According to HSE06+D3, Mn7SiO12 [I41/acd] (remark: D3 may have made this false; near a switch in D3) has an elastic constant C33 of 337 GPa, an elastic constant C44 of 84.9 GPa and an elastic constant C66 of 61.9 GPa.

According to GGA-PBEsol, O20 P5 Rb3 Ti3 [Pca21, no. 29] has a volume of 13.9 Å³/atom.

At the revPBE+D3 level, O12 P3 Rb1 Ti2 [R-3c, no. 167] shows an isotropic shear modulus of 56.0 GPa, an isotropic Young's modulus of 144 GPa, an isotropic Poisson's ratio of 0.285, an elastic constant C11 of 155 GPa, an elastic constant C12 of 61.1 GPa and an elastic constant C13 of 97.9 GPa.

Experiment gives CdSnAs2 (I-42d) a formation enthalpy of -60.7 kJ/mol. At the r2SCAN+rVV10 level, chalcopyrite CdSnAs2 shows an energy of formation of -0.18 eV/atom.

At the r²SCAN level, PrPt2 [Fd-3m] shows an energy of formation of -1.11 eV/atom.

Measurements on BP (F-43m) find a formation enthalpy of -115.5 kJ/mol, or -0.5985 eV/atom (cubic, 298 K). According to r²SCAN, zincblende BP has an energy of formation of -0.48 eV/atom.

In the lab, Cs4Ge(P2Se6)2 (orthorhombic) shows a band gap of 2.0 eV. At the LC-ωPBE level, Cs4Ge(P2Se6)2 [Pca21] (on the r2SCAN+rVV10 structure) shows a computed band gap of 6.83 eV.

According to r2SCAN+D3, Pb4FeSb6S14 [P21/c] (remark: D3 may have made this false) has a lattice constant a of 4.044 Å, a lattice constant b of 19.154 Å, a lattice constant c of 15.604 Å and a cell angle β of 91.86 degrees.

Measurements on ZnSe (F-43m) find a bulk modulus of 62.4 GPa. According to HSEsol, zincblende ZnSe has a bulk modulus of 68 GPa.

Experiment gives TiCl4 (P21/c) a volume of 29.62 Å³/atom (150 K, diffraction). At the PBE0 level, TiCl4 [P21/c] shows a volume of 41.2 Å³/atom.

Measurements on Ba5Ta4O15 (P-3m1) find a band gap of 4.06 eV (undoped). According to HSE06, hexagonal perovskite Ba5Ta4O15 has a computed band gap of 4.63 eV.

When SbSI (Pnma) is measured, the volume is 29.49 Å³/atom (diffraction). At the GGA-PBE level, paraelectric SbSI shows a volume of 34.3 Å³/atom.

Measurements on GdFeO3 (Pnma) find a bulk modulus of 182 GPa (GdFeO3-type perovskite, isothermal, from high-pressure compression). At the revPBE+D3, under hydrostatic pressure level, GdFeO3 [Pnma] shows a bulk modulus of 169 GPa.

When ZrSe2 (P-3m1) is measured, a = 3.79, c = 6.18 Å (CdI2 type). At the optB86b-vdW level, 1T-ZrSe2 [P-3m1] shows a lattice constant a of 3.762 Å and a lattice constant c of 6.156 Å.

Experiment gives NiF2 (P42/mnm) a formation enthalpy of -2.25 eV/atom (298 K). According to r2SCANh, rutile-type NiF2 has an energy of formation of -2.53 eV/atom.

When B12 Ga3 I1 K3 S12 Sm1 (P6322) is measured, the optical gap is 2.35 eV (diffuse reflectance). At the LAK level, B12 Ga3 I1 K3 S12 Sm1 [P6322, no. 182] (remark: 4f levels left out) shows a computed band gap of 2.88 eV.